Computed values

Crystal  Space group  Case  Functional  Remark  Result  lab value
FeO2H  P-1  -  r2SCAN+U  -  shear elastic modulus 33 GPa; Young's modulus of elasticity 89 GPa  -
In2Pb3Te3I2(0 2 5) slab  Cmcm  -  r²SCAN  -  surface energy σ 0.08 J/m²  -
Sn2LaSe2I3  Cmcm  -  r²SCAN  -  magnetic moment per atom 0.00 μB/atom  -
NiCu12Ca3O16  Fmm2  -  HSE  -  theoretical density 5.80 g/cc; energy above the convex hull of competing phases 81 meV/atom  -
Cd4Ge3SiP8  P-4  -  r²SCAN  -  theoretical density 4.42 g/cc; energy above the convex hull of competing phases 0 meV/atom; cohesive energy 3.18 eV per atom  -
ZnSnN2  P-4m2  start: HSE06  GW (G0W0 from HSE06)  -  theoretical energy band gap 1.46 eV  -
CoW2TaB3  Cmcm  -  r²SCAN  -  formation energy per atom -0.54 eV per atom  -
ReSrO4  Cmcm  -  HSE  -  magnetic moment per atom 0.03 μB/atom  -
Hg6Zr6C5  P-6m2  -  r²SCAN  -  volume 17.7 Å³ per atom  -
BeGeAs2  Pna2_1  -  r2SCAN+rVV10  -  bulk elastic modulus 78 GPa  -
BiSn3In  P2_1/m  -  r2SCAN+rVV10  -  volume 28.8 Å³ per atom  -
Na3OF  Pnma  -  r²SCAN  -  formation energy per atom -1.91 eV per atom  -
larnite (Ca2SiO4)  -  site: Ca2  r2SCAN+U, at the excited state's structure  -  energy gap from the Ce³⁺ 5d level up to the bottom of the conduction band 1.64 eV  -
Cs2CaH2F2  I4/mmm  -  PBEsol ΔSCF, scaled to measurement  -  estimated E_abs (Ce³⁺, lowest 4f→5d) 3.31 eV  -
InPb5Cs6Br18(1 1 0) slab  P-1  -  r2SCAN+rVV10  -  surface energy σ 0.24 J/m²  -
GaRhCoSc(1 0 0) slab  F-43m  -  r²SCAN  -  surface energy σ 2.12 J/m²  -
PrBi8Fe7B16O48  R-3  -  r2SCAN+U  4f moments left out  highest magnetic moment on any atom 4.08 μ_B; saturation magnetic polarisation Js 0.07 T; lowest energy among non-FM spin configurations, referenced to FM -7 meV per magnetic atom  -
W2RuSe4  P-1  -  r2SCAN+rVV10  -  formation energy per atom -0.53 eV per atom  -
Al4SnO8  P-1  -  r²SCAN  -  bulk elastic modulus 160 GPa  -
Bi2O3  I2_13  -  r²SCAN  -  theoretical density 8.55 g/cc; energy above the convex hull of competing phases 94 meV/atom; cohesive energy 3.81 eV per atom  Bi2O3 (P21/c): cohesive energy = 1735.6 kJ/mol (298 K, enthalpy of atomisation at 298.15 K); Bi2O3 (bismite, P21/c): density = 9 g/cm³
TiTh2N4  Cmce  neutral N-site vacancy, N-rich growth conditions  r²SCAN  -  E_form 2.21 eV  -
SnBeAg2Se4(1 1 4) slab  I-4  -  r2SCAN+rVV10  -  surface energy σ 0.59 J/m²  -
GeSbI  R-3m  -  r2SCAN+D4  -  shear elastic modulus 11 GPa; Young's modulus of elasticity 29 GPa  -
PtGe3O8  P2  -  r²SCAN  -  volume 9.6 Å³ per atom  -